Compound  Space group  Case  Theory  Remark  Result  experiment
GST124  R3m, No. 160  -  HSE  -  computed lowest direct bandgap 0.43 eV  -
Rb16Th8Se25  P1, No. 1  -  r2SCAN+rVV10  -  density 5.15 g/cm³; decomposition energy ΔE_d (compound minus competing phases) 18 meV atom⁻¹; atomization energy per atom 4.46 eV atom⁻¹  -
GeSiSe4  I-4, No. 82  -  r2SCAN+rVV10  -  V/N 26.3 Å3/atom  -
Zn2AuGaTe4  I-42m  temperature: 300  Boltzmann equation in r2SCAN  -  isotropic average of the lattice thermal conductivity tensor at 300 K (Boltzmann transport, r2SCAN meta-GGA) 1.47 W m-1 K-1; lattice thermal conductivity along the least conductive direction at 300 K (BTE, r2SCAN) 1.25 W m-1 K-1; lattice thermal conductivity anisotropy ratio κ_max/κ_min at 300 K (BTE, r2SCAN) 1.26; ⟨Γ/ω⟩ (phonon BTE, r2SCAN, 300 K) 3.57 %; relative coherence contribution to the lattice thermal conductivity at 300 K (BTE, r2SCAN) 6.50 %  -
Rb7GaP8O24  P1, No. 1  -  r2SCAN+rVV10  -  bulk modulus 30 GPa  -
ErCuO2  P63/mmc, No. 194  -  HSE  4f levels left out  computed lowest direct bandgap 4.09 eV  -
Li5Te4I  I4/mmm  -  r2SCAN+rVV10  -  computed electronic band gap 0.00 eV  -
HfB2O5  P31, No. 144  -  harmonic phonons in HSE06 (as a correction to r2SCAN's)  -  lowest HSE06 optical phonon frequency at Γ (negative if imaginary) 87 1/cm; HSE06 highest zone-center phonon frequency without the non-analytical correction 1227 1/cm; HSE06-calculated lowest vibrational frequency among modes that double the unit cell (negative for an unstable mode) 66 1/cm; wavenumber of the largest imaginary mode at the HSE06 level (written as negative, 0 if absent) 0 1/cm; maximum phonon frequency (HSE06) 1259 1/cm; average phonon frequency (HSE06) 605 1/cm  -
CdZnSi2AsP3  P1  -  r²SCAN  -  ΔE_f -0.30 eV atom⁻¹  -
chromium monophosphide  P-6m2, No. 187  -  r²SCAN  -  ΔE_f -0.39 eV atom⁻¹  CrP (Pnma): formation enthalpy = -124.2 kJ/mol (298.15 K, chemical vapour transport equilibria)
Ti2Ta  P6/mmm  -  r2SCAN+rVV10  -  maximum local moment m_max 0.72 μ_B; magnetization 0.00 T; spin polarization ratio at the Fermi energy (absolute value) 0.00 %; ferromagnetic stabilization energy relative to the lowest competing magnetic order -30.2 meV per magnetic atom  -
PaNb3O10  P6/mmm, No. 191  -  HSE  -  HSE06 hole complexity factor 1.9; hole mass m_h along the lowest-mass direction with the HSE06 hybrid functional 1.37 m_0; largest principal hole effective mass (HSE06) 3.52 m_0; minimum vertical separation between the two highest valence bands near the VBM (HSE06) 0.01 eV; assured hole complexity factor calculated with the HSE06 hybrid functional 1.9; assured hole DOS mass m_dh calculated with the HSE06 hybrid functional 3.60 m_0  -
MgMnO2  R-3m, No. 166  -  a learned potential, at 300 K with vibrations, on a structure that the potential relaxed and DFT didn't  -  MLIP atomic volume at 300 K with phonon contributions 10.17 Å3/atom  -
In4Sn  I4/m, No. 87  start: r²SCAN  G₀W₀@r2SCAN  -  G0W0 electron lifetime at 2 eV 11.9 fs; inelastic mean free path (IMFP) of 2 eV electrons from G₀W₀ 16.1 nm; hot-hole lifetime at 2 eV (G0W0) 8.9 fs; hole λ_inel (2 eV, G₀W₀) 10.2 nm; inelastic mean free path (IMFP) of 5 eV electrons from G₀W₀ 3.0 nm  -
Cu9Zn7Ga2  P-31m  (21-30) surface  r²SCAN  -  surface energy 1.36 J/m2  -
NaLi7Mg4Cd4Bi8  Cm, No. 8  -  r2SCAN+rVV10  -  V/N 26.4 Å3/atom  -